Simulation summary

| Formula | Space group | System | Method | Remark | Result | experiment |
|---|---|---|---|---|---|---|
| HgRuAs2 | R3m | - | DFT (PBEsol) | - | density 8.077 g/cm³; mean distance to the nearest neighbour 2.389 Å; lattice constant a 3.994 Å; lattice constant c 20.16 Å; mean distance from the Hg site to its 4 nearest neighbours 2.647 Å | - |
| TaVO5 | Pm | at 4.5 GPa | r2SCAN meta-GGA | doubtful | shortest distance from O to its first shell of neighbours 1.667 Å; longest distance from O to its first shell of neighbours 2.107 Å | - |
| hexagonal In3PAs2 | P6_3mc | - | revPBE | doubtful: it includes the strain energy of another functional's geometry | energy of formation -0.24 eV/atom | - |
| trigonal TaReS2Te2 | P3m1 | +0.75% biaxial strain in the (0001) plane | DFT (PBE) | - | density of states within about 0.2 eV of the Fermi level 0.839 states/eV per atom | - |
| monoclinic Ga3AlN2P2 | Cm | -2.4% uniaxial strain along [010] | DFT-LDA | - | volume 14.8 Å³/atom | - |
| trigonal Cd2AsCl | P3m1 | - | DFT (PBE) | - | lowest optical phonon at the zone centre (negative if imaginary) 29.89 cm⁻¹ | - |
| orthorhombic Tb3NiSi2Ge | Pnma | - | DFT (PBE) | - | volume 20.1 Å³/atom | - |
| trigonal Te | P3_121 | +2.25% shear strain between [1-100] and [11-20] | PBE+D3(BJ) | - | lowest optical phonon at the zone centre (negative if imaginary) 79.36 cm⁻¹ | - |
| rhombohedral Hf2Si3C5 | R3m | - | DFT (PBEsol) | - | lattice constant a 3.241 Å; lattice constant c 40.90 Å; density 6.712 g/cm³; mean distance to the nearest neighbour 1.959 Å | - |
| monoclinic GeSi3O8 | C2/m | +3% biaxial strain in the (100) plane | DFT (PBE) | - | volume 8.7 Å³/atom | - |
| rhombohedral Al2PAs | R3m | -1.5% uniaxial strain along [11-20] | DFT (PBE) | - | mean transverse strain 0.364 % | - |
| monoclinic In2Al4NP5 | Cm | +0.75% uniaxial strain along [100] | PET-OMat-S (machine-learned potential) | - | volume 20.7 Å³/atom | - |
| CO2 | P3121 | - | DFT (PBEsol) | - | calculated smallest direct gap 6.319 eV | - |
| TiSnTe4 | P2/m | -1% uniaxial strain along [010] | PBE+D3(BJ) | - | volume 28.5 Å³/atom | - |
| tetragonal Hg2SeS | P-4m2 | - | PET-MAD-S 1.6+D3(BJ) (machine-learned potential) | - | bulk modulus 53 GPa | - |
| rock salt SrSe | Fm-3m | - | GW (G0W0@PBE) | - | calculated band gap 3.60 eV | band gap = 3.81 eV (NaCl type, single crystal, 2 K, indirect, X conduction band to Gamma valence band) |
| quartz (SiO2) | P3_221 | +1.5% biaxial strain in the (11-20) plane, other dimensions held | r2SCAN+D3(BJ) | - | calculated smallest direct gap 6.716 eV | unstrained SiO2 (P42/mnm): optical gap = 8.75 eV (single crystal, 290 K, optical absorption threshold) |
| tetragonal InNaO | P-42m | - | MACE-MPA-0 (machine-learned potential) | - | lowest optical phonon at the zone centre (negative if imaginary) -96.20 cm⁻¹ | - |
| trigonal SnSiGe2 | P3m1 | at 6 GPa | DFT (PBE) | - | volume 23.6 Å³/atom | - |
| Ba2FeTaO6 | P4/mmm | -1.5% uniaxial strain along [110] | DFT (PBEsol) | not the ground state | volume 13.0 Å³/atom | - |
| hexagonal MoCrS4 | P-6m2 | +2.4% biaxial strain in the (0001) plane, other dimensions held | SevenNet-0+D3(BJ) (machine-learned potential) | - | energy relative to the unstrained cell 14.04 meV/atom; mean in-plane stress, positive in tension 5.191 GPa | - |
| hcp Sr | - | - | r2SCAN meta-GGA | - | volume 57.0 Å³/atom | Sr (Fm-3m): volume = 56.32 Å³/atom (diffraction) |
| orthorhombic NbWO4 | Cmmm | - | PET-OMAD-S (machine-learned potential) | - | lowest optical phonon at the zone centre (negative if imaginary) 131.1 cm⁻¹ | - |
| AlNbO4 | P-4m2 | at 4 GPa | MACE-MPA-0 (machine-learned potential) | - | volume 10.0 Å³/atom | - |